DFT results

Bi2V3S6 (P63/mcm)
functional: r2SCAN
g(E_F): 0.11 per eV per atom

Ba2BiCuO6 (#139)
functional: r2SCAN
bandgap calculated with spin–orbit coupling (SOC): 0.00 eV

C8H8Cl2O4S (P-1)
functional: r2SCAN+rVV10
atomic volume: 10.9 A^3/atom
measured: volume = 11.94 Å³/atom (296 K, diffraction)

BaNiIrP2 (#119)
functional: r2SCAN
shortest Ir–P distance: 2.30 Å
shortest Ni–P distance: 2.30 Å
shortest Ba–P distance: 3.38 Å

Cs2AgScI6 (#225)
functional: r2SCAN+rVV10
maximum iodine nuclear quadrupole resonance (NQR) frequency: 141 MHz

Cs2GeO2S (#12)
functional: r2SCAN+rVV10
shortest Ge–O distance: 1.71 Å
shortest Ge–S distance: 2.16 Å
shortest Cs–O distance: 2.95 Å

LaAgAu2 (#59)
functional: r2SCAN
lightness in the CIE L*a*b* color space: 80
CIE 1976 a* coordinate: 1
CIELAB b* (+ yellow, − blue): 5
chroma in the CIE L*a*b* colour space: 5

TaNiRhZn (#216)
functional: r2SCAN
interband contribution to ε_2 at 3 eV: 19
interband contribution to ε_2 at 5 eV: 9.8